Ta9Sn3N4(0001) (#193) was studied in DFT-PBEsol, where its surface energy γ equals 0.2 J/m².
Within DFT-HSE06, BaGe4O9 (#150) is found to have a minimum direct CB1–CB2 splitting near the CBM (HSE06, up to 5 eV) of 1.63 eV.
Within DFT-HSE06, high-pressure cubic PdF2 is found to have an average volume per atom of 13 Å3/atom. In the lab, PdF2 (P42/mnm) shows a volume of 13.87 Å³/atom (diffraction).
Within DFT-r2SCAN, PbMg16Hf15N32 (#115) is found to have a bulk modulus K of 200 GPa.
Within HSEsol, Al2HfO5 (#63) is found to have a computed minimum direct energy gap of 6.81 eV, a crystallographic density Dx of 5.99 g/cm³ and a decomposition energy (negative if stable) of 105 meV per atom.
Within DFT-r2SCAN, Mn3Sb (#194) is found to have a modulus of rigidity (G) of 36 GPa and a modulus of elasticity of 91 GPa.
A neutral N vacancy in Ce2ZnZr5N10 (Cm) was studied in DFT-r2SCAN, where its vacancy-induced Δμ_tot equals 0.00 μB.
Within r2SCAN+U, TiV2MoO10 (P21) (element: Li) is found to have a computed band gap after filling with lithium of 1.17 eV.
ZnI2 (#142) was studied in DFT-HSE06, where its computed band gap equals 3.9 eV. Experiment gives ZnI2 (I41/acd) a band gap of 4.75 eV.
Within DFT-r2SCAN, PtGaSe(100) (#198) is found to have a r²SCAN adsorption energy E_ads of molecularly adsorbed H2O of -0.53 eV.
The (100) surface of MgNiTa4O12 (Cmmm) was studied in DFT-r2SCAN, where its ionization potential (IP) equals 7.3 eV.
Within DFT-r2SCAN, ZrAgZn(11-24) (#194) is found to have a work function of 4.0 eV.